Formula  Symmetry  Case  Method  Result  measured
Ti₂TaNbCo₁₂  I4/mmm  -  PBE  cell volume per atom 11.9 Å³/atom  -
CoFe  P2₁/m  (010)-oriented surface, 11.8-Å-thick slab  WC  net magnetic moment μ 2.20 Bohr magnetons per atom  -
SnBiSbTe₄  P2₁/m  two-dimensional structure, 2-layer  r²SCAN+rVV10  calculated E_gap 0.56 eV  -
pyrite-type NiS₂  Pa3̄  (110)-oriented surface, 3.9-Å-thick slab  revPBE  calculated E_gap 0.17 eV  bulk NiS2 (cubic pyrite, Pa-3): band gap 0.5 eV (optical spectroscopy)